compound & symmetry & case & theory & remark & result & measured \\
\hline
B2 CoGa & Pm$\bar{3}$m & - & DFT (r2SCAN) & - & EPC constant λ 0.107; mean free path of electrons at 300 K 36.49 nm & - \\
B2 AlRu & - & -0.5% equibiaxial strain in (110) & DFT-PBEsol & - & average volume per atom 13.1 Å³/atom & unstrained AlRu (Pm-3m): volume 13.39 Å³/atom (diffraction) \\
AlAsHNa & P6$_3$mc & -1% uniaxial strain parallel to [11$\bar{2}$0] & WC & - & average volume per atom 18.4 Å³/atom & - \\
ScSbFe2O6 & R3 & - & hybrid DFT (HSE06) & not the ground state & maximum atom-resolved spin moment 3.729 μ_B & - \\
Al$_3$GaN$_2$P$_2$ & Pm & - & MACE-MPA-0 (machine-learned potential) & - & E$_{form}$ -0.76 eV per atom & - \\
YPt2Li & I4/mmm & - & hybrid DFT (HSE06) & - & calculated bandgap energy 0.00 eV & - \\
Hf2N2S & Immm & on the lattice of Hf2N2Se & DFT (r2SCAN) & - & calculated minimum vertical band gap 2.554 eV & - \\
Al$_3$Nb$_5$ & Cmmm & in the Nb$_5$In$_3$ lattice & rSCAN & - & calculated bandgap energy 0.00 eV & - \\
Al$_3$Ir & Pm$\bar{3}$n & - & DFT (r2SCAN) & - & average volume per atom 14.4 Å³/atom & - \\
Nb2Mo2SSe7 & P3m1 & - & DFT (r2SCAN) & - & near-Fermi-level density of states (DOS, window half-width ≈ 0.4 eV) 0.381 states/eV per atom & - \\
PbSSeSn & P2/m & -0.8% equibiaxial strain in (010) & DFT-PBEsol & - & average volume per atom 25.7 Å³/atom & - \\
orthorhombic P$_2$W & - & +1% equibiaxial strain in (100) & HSEsol+SOC & - & average volume per atom 14.5 Å³/atom & unstrained P2W (Cmc21): volume 14.64 Å³/atom (diffraction) \\
GaTaY & P4/nmm & - & DFT-PBEsol & - & lowest optical-branch frequency at the BZ center (negative for an imaginary mode) 96.16 1/cm; ab-plane electron-phonon resistivity at 300 K 23.50 micro-ohm cm; c-axis resistivity due to electron-phonon scattering at 300 K 114.5 micro-ohm cm; EPC constant λ 0.306; mean free path of electrons at 300 K 6.346 nm & - \\
Pd$_5$Pt & P4/mmm & in the Pd$_5$Ni lattice & DFT-PBEsol & - & average distance from each atom to its closest neighbor 2.688 Å; avg. NN distance at the Pt site (12 neighbors) 2.709 Å & - \\
Al$_4$Ga$_3$InLa$_2$ & Amm2 & -0.8% uniaxial strain parallel to [001] & SCAN & - & calculated bandgap energy 0.00 eV & - \\
Al$_2$GaP$_2$Sb & I$\bar{4}$m2 & - & DFT (r2SCAN) & - & calculated minimum vertical band gap 1.353 eV & - \\
AlCaMgZn$_2$ & I$\bar{4}$m2 & - & r2SCAN+D4 & - & average volume per atom 20.4 Å³/atom & - \\
Au$_2$BaCu$_3$ & P6/mmm & - & DFT-PBEsol & - & incompressibility 95 GPa & - \\
InCu5Sn2 & Amm2 & - & optB86b-vdW & doubtful: it includes the strain energy of another functional's geometry & E$_{form}$ 0.10 eV per atom & - \\
Al$_2$FeRh$_3$ & P4/mmm & +3% uniaxial strain parallel to [100] & DFT (r2SCAN) & - & lowest optical-branch frequency at the BZ center (negative for an imaginary mode) 115.1 1/cm & - \\
GePd$_2$Pt$_2$ & Pm & - & MACE-MPA-0 (machine-learned potential) & - & highest phonon frequency at q = 0 for the cell used in the calculation 245.1 1/cm; enthalpy of mixing ΔH$_{mix}$ from the Cmmm end members Pd$_4$Ge and Pt$_4$Ge -12.11 meV atom⁻¹ & - \\
Ni$_6$TiZr & Cmmm & - & r2SCAN+rVV10 & - & average volume per atom 12.1 Å³/atom & - \\
LaNiZnGe & R3m & - & OFR2 & - & near-Fermi-level density of states (DOS, window half-width ≈ 0.2 eV) 0.656 states/eV per atom; mean Fermi velocity ⟨v$_F$⟩ 3.694 10⁵ m/s & - \\
RbSnAs & P3m1 & - & DFT-PBEsol & - & CBM effective mass 0.15 mₑ & - \\